HSE06 gives YAu4Sn (P6/mmm) a calculated E$_{g}$ of 0.0 eV. GGA-PBEsol predicts that Ag$_{2}$CuAsS$_{4}$ (I$\bar{4}$, tetragonal) has an atomic volume of 20 Å³/atom. HSE06 gives La$_{4}$SnGe$_{3}$ (Cm, monoclinic) ((010)-plane biaxial strain: -3%) an atomic volume of 27 Å³/atom. PET-OMAD-S (machine-learned potential) gives Hf$_{2}$PdCu (P4/mmm, tetragonal) (remark: without LO-TO splitting) a highest optical phonon frequency at Γ of 149 1/cm. PET-MAD-S 1.6 (machine-learned potential) gives SrLaAg2As2 (P-3m1) a C44 of 30.83 GPa, a ν (Hill average) of 0.280, a longitudinal sound speed in the polycrystalline material of 3.831 km/s, an aggregate shear-wave velocity V$_{S}$ of 2.119 km/s and a Debye temperature from elastic constants of 242.0 K. HSE06 predicts that Cs$_{2}$NaHgF$_{6}$ (Fm$\bar{3}$m, cubic) (at 4 gigapascals) (remark: doubtful: the average over energy may be far from the value at the Fermi level itself, and can even change the other way) has an electronic density of states near the Fermi level (within about 0.2 eV) of 0.796 states/eV per atom. HSE06+D3 gives SiCl$_{3}$ (R$\bar{3}$, rhombohedral) a calculated direct gap E$_{g}$,dir of 6.588 eV. GGA-PBEsol gives AgLaO$_{2}$ (P6$_{3}$/mmc, hexagonal) an atomic volume of 15 Å³/atom. PET-OMat-S+D3(BJ) (machine-learned potential) predicts that NaBeP (P4/nmm, tetragonal) has a bulk modulus B of 58 GPa. GGA-PBEsol predicts that CaMgAgY (F-43m) (+3.6% uniaxial strain along [110]) has an atomic volume of 26 Å³/atom. HSE06 gives RbLaIn$_{2}$Cl$_{6}$ (R3, rhombohedral) an atomic volume of 38 Å³/atom. GGA-PBEsol predicts that half-Heusler NaMgP (F$\bar{4}$3m, cubic) has an enthalpy of formation of -0.5 eV atom⁻¹. r²SCAN gives SnSi$_{4}$Ge$_{2}$C (Cm, monoclinic) ((001)-plane biaxial strain: -4.5%) (remark: without LO-TO splitting) a highest optical phonon frequency at Γ of 773 1/cm. PET-OMat-S (machine-learned potential) predicts that BaZn$_{4}$Si$_{3}$ (P4/mmm, tetragonal) has a C44 of 51.88 GPa, a ν (Hill average) of 0.230, a longitudinal sound speed in the polycrystalline material of 4.837 km/s, an aggregate shear-wave velocity V$_{S}$ of 2.865 km/s and a Debye temperature from elastic constants of 351.0 K. r²SCAN gives CsKMnF$_{2}$Cl$_{4}$ (I$\bar{4}$m2, tetragonal) a frequency of the highest optical mode at Γ in the computed cell of 632.2 1/cm and a maximum local spin moment of 2.671 μ_B. LDA gives iridium oxide (P4$_{2}$/mnm, tetragonal) (uniaxial [100] strain of +1%) an atomic volume of 10 Å³/atom. In the lab, unstrained IrO2 (P42/mnm) shows a volume of 10.68 Å³/atom (diffraction). r²SCAN gives BaSr$_{3}$N$_{4}$Cl$_{2}$ (P1, triclinic) a crystallographic density D$_{x}$ of 4.198 g/cm³, an average nearest-neighbor distance ⟨d$_{NN}$⟩ of 2.101 Å, a unit cell dimension a of 4.159 Å, a unit-cell parameter b of 6.881 Å, a lattice constant c of 7.723 Å and an average nearest-neighbor distance around Sr (CN = 5) of 2.640 Å. PET-OMat-S (machine-learned potential) gives Hf$_{2}$Co$_{3}$Al (R$\bar{3}$m, rhombohedral) an atomic volume of 14 Å³/atom. GGA-PBEsol predicts that AlB$_{2}$N$_{3}$ (I$\bar{4}$m2, tetragonal) ((001)-plane biaxial strain: +0.5%) (remark: without LO-TO splitting) has a highest optical phonon frequency at Γ of 1097 1/cm. LDA predicts that TaSnS2Se2 (P3m1) has an electronic density of states near the Fermi level (within about 0.2 eV) of 0.522 states/eV per atom. r²SCAN predicts that AuCuIn$_{2}$Se$_{4}$ (I$\bar{4}$, tetragonal) has an atomic volume of 26 Å³/atom. optB88-vdW gives SrClBr (P2$_{1}$/m, monoclinic) an atomic volume of 32 Å³/atom. r²SCAN predicts that Cs$_{2}$TeCl$_{4}$I$_{2}$ (I4/mmm, tetragonal) has a unit cell dimension a of 8.047 Å, a lattice constant c of 10.51 Å, a crystallographic density D$_{x}$ of 3.849 g/cm³, an average nearest-neighbor distance ⟨d$_{NN}$⟩ of 2.941 Å, a shortest I nearest-neighbour distance of 2.946 Å and a distance from I to its farthest first-shell neighbor of 2.946 Å. rev-vdW-DF2 gives ZrNb$_{2}$N$_{3}$ (P4/nmm, tetragonal) (remark: doubtful: it includes the strain energy of another functional's geometry) an enthalpy of formation of -1.4 eV atom⁻¹.